dirubidium pentafluoroaluminate (Rb2AlF5) [P4/mmm] by DD-r2SCANH with spin-orbit coupling -> calculated energy band gap 12.53 eV
GaTaF6 [P-1] by HSE06 -> calculated energy band gap 1.84 eV
thallium(III) oxyfluoride (TlOF) [Imm2] by r2SCAN -> calculated energy band gap 0.30 eV
RbYS2 [P-6m2] by HSE06 -> calculated energy band gap 3.40 eV [experiment: RbYS2 (R-3m): band gap = 4.04 eV (doped, band edge in photoluminescence excitation)]
TeI2 [P21/c] by HSE06 -> calculated energy band gap 1.27 eV
Ba2SrAg3Sb3 [P6_322] by HSE06 -> calculated energy band gap 0.50 eV
UCo2P2 [P4/nmm] by r2SCAN -> calculated energy band gap 0.00 eV
CdZn2P2 [P-3m1] by HSE06 -> calculated energy band gap 0.10 eV
Sr3NCl3 [Pm-3m] by DD-RSH-CAM with spin-orbit coupling -> calculated energy band gap 2.98 eV
Au3P3H4 [C2/c] by r2SCAN -> calculated energy band gap 2.15 eV
K2HfI6 [Fm-3m] by HSE06 -> calculated energy band gap 2.91 eV
Li4Cu2Se3 [I4/mmm] by DD-r2SCANH with spin-orbit coupling -> calculated energy band gap 2.92 eV
Cu2CdO2 [I-42d] by r2SCAN -> calculated energy band gap 0.41 eV
CoRh(BO3)2 [R-3], spin-paired calculation by r2SCAN+U -> calculated energy band gap 1.54 eV
ErAgP2Se6 [P-31c] by GW (G0W0 from r2SCAN) (remark: 4f levels left out) -> calculated energy band gap 2.77 eV
rock-salt CsCl [Fm-3m] by r2SCAN+rVV10 -> calculated energy band gap 5.43 eV [experiment: CsCl (Pm-3m): band gap = 8.2 eV]